## InAlP2 [P3m1]
PBEsol results
ρ: 3.707 g/cm³
avg. NN distance rNN: 2.421 Å
lattice parameter a: 4.000 Å
c-axis length: 19.76 Å
average of the 4 shortest interatomic distances from the P site: 2.458 Å

## trigonal GST-124
rev-vdW-DF2 results
ρ: 6.538 g/cm³
avg. NN distance rNN: 3.014 Å
lattice parameter a: 4.300 Å
c-axis length: 39.32 Å
minimum distance from Ge to any other atom: 2.974 Å
expt.: density = 6.467 g/cm³ (stable, layered, calculated from lattice parameters), a = 4.24, c = 41.125 Å (stable, layered)

## Au2 I3 [R-3c, No. 167]
PBEsol results
ρ: 8.568 g/cm³
avg. NN distance rNN: 2.891 Å
lattice parameter a: 7.219 Å
c-axis length: 19.96 Å
average of the 6 shortest interatomic distances from the Au site: 2.912 Å

## Nb1 Si4 W3 [Pmm2, No. 25]
PBEsol results
ρ: 10.51 g/cm³
avg. NN distance rNN: 2.520 Å
lattice parameter a: 3.086 Å
unit-cell parameter b: 7.220 Å
c-axis length: 5.369 Å
average of the 12 shortest interatomic distances from the Nb site: 2.831 Å

## A15 Mo3Ga, +0.75% strain applied along the [001] axis
r²SCAN results
ρ: 9.797 g/cm³
avg. NN distance rNN: 2.544 Å
shortest Mo–neighbor distance in the first coordination shell: 2.465 Å
longest Mo–neighbour distance in the first coordination sphere: 3.041 Å
mean lateral strain ε_lat: -0.175 %

## Al2 B1 N4 Y1 [Pm, No. 6]
PBE results
ρ: 3.538 g/cm³
avg. NN distance rNN: 1.717 Å
lattice parameter a: 5.477 Å
unit-cell parameter b: 3.373 Å
c-axis length: 5.637 Å
conventional unit cell angle β: 109.1 °

## La4 O10 Pt3 [I4/mmm, No. 139]
PBEsol results
ρ: 9.328 g/cm³
avg. NN distance rNN: 2.155 Å
lattice parameter a: 4.045 Å
c-axis length: 28.31 Å
average of the 6 shortest interatomic distances from the Pt site: 2.059 Å

## Ga3AlPAs3 [Cm]
PBE results
ρ: 4.450 g/cm³
avg. NN distance rNN: 2.437 Å
lattice parameter a: 13.33 Å
unit-cell parameter b: 4.019 Å
c-axis length: 6.960 Å
conventional unit cell angle β: 100.0 °

## C6 Nb5 Ta1 [P-6m2, No. 187]
r²SCAN results
ρ: 8.570 g/cm³
avg. NN distance rNN: 2.270 Å
lattice parameter a: 3.056 Å
c-axis length: 17.19 Å
average of the 6 shortest interatomic distances from the C site: 2.273 Å

## LiGaAs2O7 [C2]
PBE results
ρ: 4.307 g/cm³
avg. NN distance rNN: 1.763 Å
lattice parameter a: 6.752 Å
unit-cell parameter b: 8.345 Å
c-axis length: 4.780 Å
conventional unit cell angle β: 104.2 °
expt.: a = 6.638, b = 8.181, c = 4.696 Å (single crystal, 293 K, single-crystal X-ray diffraction, on the paper's own axes); LiGaAs2O7 (monoclinic): density = 4.543 g/cm³ (X-ray density from lattice parameters)

## Ga1 I3 O9 [P63, No. 173]
PBEsol results
ρ: 5.334 g/cm³
avg. NN distance rNN: 1.847 Å
lattice parameter a: 9.056 Å
c-axis length: 5.211 Å
average of the 6 shortest interatomic distances from the Ga site: 1.978 Å
expt.: a = 9.092, c = 5.286 Å (290 K, diffraction)

## C2 Hf1 Si1 [P3m1, No. 156]
PBE results
ρ: 7.229 g/cm³
avg. NN distance rNN: 1.995 Å
lattice parameter a: 3.316 Å
c-axis length: 16.68 Å
average of the 4 shortest interatomic distances from the Hf site: 2.128 Å